Calculated properties

Ta-W-Cr compound TaW4Cr4 [I4/mmm], +2% biaxial strain in the (001) plane, other dimensions held / r2SCAN+SOC / density of states within about 0.2 eV of the Fermi level: 0.494 states/eV per atom
Heusler TiCo2Al, +3% uniaxial strain along [001] / r2SCAN / density of states within about 0.2 eV of the Fermi level: 0.308 states/eV per atom / mean Fermi velocity: 4.205 10⁵ m/s / spin polarisation near the Fermi level: 98.34 % / largest spin moment on one atom: 0.827 μB / energy relative to the unstrained cell: 7.583 meV/atom / uniaxial stress, positive in tension: 6.344 GPa; vs expt.: unstrained TiCo2Al (Fm-3m): ordered moment 0.35 μB (for Co)
Fe-Rh-Pd compound FeRhPd [P4/nmm] / LDA (VWN) / density of states within about 0.2 eV of the Fermi level: 1.147 states/eV per atom / spin polarisation near the Fermi level: 5.05 % / largest spin moment on one atom: 2.663 μB
Au2NiSn [R3m] / HISS / density of states within about 0.2 eV of the Fermi level: 0.335 states/eV per atom / mean Fermi velocity: 9.548 10⁵ m/s
Ti3CoPt2Si3 (titanium cobalt platinum silicide) [P3m1], -1% biaxial strain in the (0001) plane / PBEsol / density of states within about 0.2 eV of the Fermi level: 0.512 states/eV per atom / energy relative to the unstrained cell: 2.050 meV/atom / mean in-plane stress, positive in tension: -2.108 GPa
ZrVCu2Si4 (zirconium vanadium copper silicide) [P4mm] / WC / density of states within about 0.2 eV of the Fermi level: 0.261 states/eV per atom
Mn-Co-Al compound MnCo4Al5 [P4/mmm], +1.5% uniaxial strain along [100] / PBEsol / density of states within about 0.2 eV of the Fermi level: 0.480 states/eV per atom / spin polarisation near the Fermi level: -22.95 % / largest spin moment on one atom: 1.929 μB / energy relative to the unstrained cell: 1.805 meV/atom / uniaxial stress, positive in tension: 3.107 GPa
Co-Ni-In compound CoNi2In3 [P4/mmm] / LDA / density of states within about 0.2 eV of the Fermi level: 0.617 states/eV per atom / spin polarisation near the Fermi level: -7.38 % / largest spin moment on one atom: 0.536 μB
BaRh3Sn2 [P6/mmm], -2% biaxial strain in the (11-20) plane / PBEsol (remark: doubtful) / density of states within about 0.2 eV of the Fermi level: 0.329 states/eV per atom / energy relative to the unstrained cell: 13.12 meV/atom
Hf-Zr-Pt-Cu compound Hf3Zr3PtCu [R3] / PBEsol / density of states within about 0.2 eV of the Fermi level: 1.178 states/eV per atom
SrTaO3 [I4/mcm], +1.5% uniaxial strain along [110] / r2SCAN / density of states within about 0.2 eV of the Fermi level: 0.241 states/eV per atom / energy relative to the unstrained cell: 2.656 meV/atom / uniaxial stress, positive in tension: 4.499 GPa
BaZnSb2 (barium zinc antimonide) [I4/mmm], on the lattice of BaZnBi2 / r2SCAN / density of states within about 0.2 eV of the Fermi level: 0.155 states/eV per atom
LaInH6 (lanthanum indium hydride) [R-3m] / r2SCAN / density of states within about 0.2 eV of the Fermi level: 0.078 states/eV per atom
W-Zn-Al compound WZnAl2 [I-4m2] / LDA / density of states within about 0.2 eV of the Fermi level: 0.139 states/eV per atom
SbGa2NAs2 [Imm2] / GAM / density of states within about 0.2 eV of the Fermi level: 0.363 states/eV per atom
Mg-Au-Ga compound Mg2Au2Ga [Immm] / r2SCAN / density of states within about 0.2 eV of the Fermi level: 0.260 states/eV per atom
Zr2Ta2C3 (zirconium tantalum carbide) [C2/m] / r2SCAN / density of states within about 0.2 eV of the Fermi level: 0.298 states/eV per atom / shear modulus (Hill average): 136.3 GPa / Young's modulus (Hill average): 340.5 GPa / Poisson's ratio (Hill average): 0.249 / longitudinal speed of sound in a polycrystal: 6.323 km/s / transverse speed of sound in a polycrystal: 3.654 km/s
Nb3SnC (niobium tin carbide) [Cmcm], +2% biaxial strain in the (100) plane / PBEsol (remark: doubtful) / density of states within about 0.2 eV of the Fermi level: 0.684 states/eV per atom / energy relative to the unstrained cell: 7.307 meV/atom
NbPt3 [Pm-3m] / PBEsol / density of states within about 0.2 eV of the Fermi level: 1.341 states/eV per atom / mean Fermi velocity: 2.549 10⁵ m/s / shear modulus (Hill average): 89.92 GPa / Young's modulus (Hill average): 243.7 GPa / elastic constant C11: 385.6 GPa / elastic constant C12: 228.6 GPa
Pu-Rh-In compound PuRhIn [P-62m] / mBEEF (remark: not the ground state) / density of states within about 0.2 eV of the Fermi level: 2.531 states/eV per atom / spin polarisation near the Fermi level: 78.15 % / largest spin moment on one atom: 5.382 μB
Ag-Au-In compound Ag2Au3In [C2] / optPBE-vdW / density of states within about 0.2 eV of the Fermi level: 0.332 states/eV per atom
NiAgIn4 [P4/mmm] / PBEsol / density of states within about 0.2 eV of the Fermi level: 0.357 states/eV per atom
Ba2P2O5 [P4/mmm], on the lattice of Ba2V2O5 / PBEsol / density of states within about 0.2 eV of the Fermi level: 0.118 states/eV per atom
ScCo2Ga2 [I4/mmm] / HSE06 / density of states within about 0.2 eV of the Fermi level: 0.412 states/eV per atom
YbMn2Ge2 [I4/mmm] / PBEsol (remark: not the ground state; doubtful) / density of states within about 0.2 eV of the Fermi level: 0.615 states/eV per atom
TiFeSi2 (titanium iron silicide) [Fm-3m] / PBEsol+SOC / density of states within about 0.2 eV of the Fermi level: 0.974 states/eV per atom / largest spin moment on one atom: 0.927 μB / largest orbital moment on one atom, in size: 0.020 μB
Ti-Zn-Rh compound Ti2ZnRh5 [I4/mmm] / BEEF-vdW / density of states within about 0.2 eV of the Fermi level: 0.686 states/eV per atom
Au3BiTe4 (gold bismuth telluride) [C2/m] / HLE17 / density of states within about 0.2 eV of the Fermi level: 0.307 states/eV per atom
B27 titanium monosilicide, +2.4% shear strain between [001] and [100] / PBEsol / density of states within about 0.2 eV of the Fermi level: 0.301 states/eV per atom / energy relative to the unstrained cell: 2.678 meV/atom / shear stress: 2.449 GPa
V2ReS4Se2 [P3m1] / HSE06+D3(BJ) / density of states within about 0.2 eV of the Fermi level: 0.124 states/eV per atom / spin polarisation near the Fermi level: 96.55 % / largest spin moment on one atom: 1.252 μB
gamma-Cu3Sn [Fm-3m], at 16 GPa / HSE06 / density of states within about 0.2 eV of the Fermi level: 0.155 states/eV per atom / mean Fermi velocity: 16.08 10⁵ m/s
delta-AuSn, +2% biaxial strain in the (0001) plane, other dimensions held / HSE06 / density of states within about 0.2 eV of the Fermi level: 0.298 states/eV per atom / mean Fermi velocity: 13.05 10⁵ m/s / energy relative to the unstrained cell: 10.21 meV/atom / mean in-plane stress, positive in tension: 3.423 GPa